First-principles data

## PtCoNiPdSi8 (R3m)
PET-OMat-S (machine-learned potential) results
E_f: -0.4 eV atom⁻¹

## SnZr2CGe2 (I-4m2), -1.5% biaxial strain in the (001) plane
r2SCAN results
a-axis lattice constant: 3.967 Å
c-axis length: 17.92 Å
mass density: 5.401 g/cm³
average distance from each atom to its closest neighbor: 2.401 Å
minimum distance from Ge to its nearest neighbors: 2.606 Å
longest Ge bond length in the first coordination shell: 2.710 Å

## beta-quartz germanium dioxide (P6222)
PBE+D3 results
atomic volume: 17 Å3/atom
experiment: GeO2 (P42/mnm): volume 9.26 Å³/atom (diffraction)

## TiMoC2 (P4/mmm)
MACE-MPA-0 (machine-learned potential) results
remark: without LO-TO splitting
highest optical phonon frequency at Γ: 511 cm⁻¹

## Ta2Mo2Co11Ni (Amm2), -1.5% (001) biaxial strain
MACE-MPA-0 (machine-learned potential) results
strain energy: 7.182 meV per atom
⟨σ∥⟩ (tension positive): -6.577 GPa

## ScTaSe2Te2 (P3m1), +1% uniaxial strain along [11-20]
rev-vdW-DF2 results
remark: doubtful: the k-mesh, or the interpolation on it, may be too coarse
D(E) averaged from about 0.2 eV below to about 0.2 eV above EF: 0.645 states/eV per atom

## Li2MgMn3O8 (R-3m)
PBE results
a-axis lattice constant: 5.769 Å
c-axis length: 14.68 Å
mass density: 3.897 g/cm³
average distance from each atom to its closest neighbor: 1.928 Å

## YInN2 (P3m1)
PBE results
remark: doubtful
average ε∞: 8.057
directionally averaged long-wavelength refractive index: 2.838

## NbWAl (P-6m2)
PBE results
atomic volume: 17 Å3/atom

## ordered In0.25Al0.75P0.25As0.75 (Cm)
WC results
calculated minimum direct band gap: 1.434 eV

## LuB3O6 (C2)
PBE results
B0: 72 GPa

## ordered In0.75Ga0.25Sb0.25P0.75 (R3m), -1% (0001) biaxial strain
PBE results
atomic volume: 27 Å3/atom